LaPd2Si (lanthanum palladium silicide) [R-3m]
functional: PW91
theoretical band gap: 0.00 eV

NaNb4O5F [P4/mmm], ε_biax = -1% in the (001) plane
functional: r²SCAN
theoretical band gap: 0.00 eV

CaSc2Sn2 intermetallic [P4mm]
functional: GW (G0W0 from PBEsol)
remark: doubtful: the step to a band edge, which was taken from another method's bands, may not hold here
theoretical band gap: 0.51 eV

InLiO (indium lithium oxide) [C2/m], at a pressure of 8 GPa
functional: PBE
theoretical band gap: 0.00 eV

Pb2HfZrO6 (lead hafnium zirconium oxide) [P4/mmm]
functional: PBE
theoretical band gap: 2.37 eV

AgCrO2 (silver chromium oxide) [C2/m]
functional: HSE06
theoretical band gap: 3.03 eV
measured: AgCrO2 (R-3m): band gap = 1.68 eV

Zr3NiSi4 [Pm], at 7.5 GPa
functional: optB88-vdW
theoretical band gap: 0.00 eV

Hf4SSe7 [P3m1]
functional: r²SCAN
theoretical band gap: 0.72 eV

HfZr2Fe intermetallic [P4/mmm]
functional: LDA
theoretical band gap: 0.00 eV

LaVO3 (lanthanum vanadium oxide) [Pm-3m], at a pressure of 2 GPa
functional: HSE06
theoretical band gap: 0.00 eV
measured: LaVO3 (perovskite, Pnma) at ambient pressure: optical gap = 1.0 eV (approximate value)

Sr3CaSe4 [Cmmm], -2.4% biaxial strain in the (001) plane, other dimensions held
functional: r2SCANh
theoretical band gap: 3.04 eV

LiInSeTe [I212121], +0.75% biaxial strain in the (001) plane
functional: PBE
theoretical band gap: 1.44 eV

4H-Si [P63/mmc]
functional: PBE0
theoretical band gap: 1.97 eV
measured: Si (cubic, Fd-3m): band gap = 1.09 eV (300 K)

Sr2BiTaO6 (strontium bismuth tantalum oxide) [R-3], ε_biax = +3% in the (0001) plane
functional: HSE06
theoretical band gap: 3.25 eV

ZrO2 [P42/nmc], -4.5% biaxial strain in the (100) plane, other dimensions held
functional: GW (G0W0 from PBE)
theoretical band gap: 5.49 eV
measured: unstrained ZrO2 (tetragonal, P42/nmc): band gap = 5.8 eV

α-Fe2O3 [R-3c]
functional: optB88-vdW
remark: doubtful: the run may have ended in a false, metastable or unconverged electronic or spin state
theoretical band gap: 0.00 eV
measured: band gap = 2.03 eV (hematite (alpha), powder, UV-vis diffuse reflectance)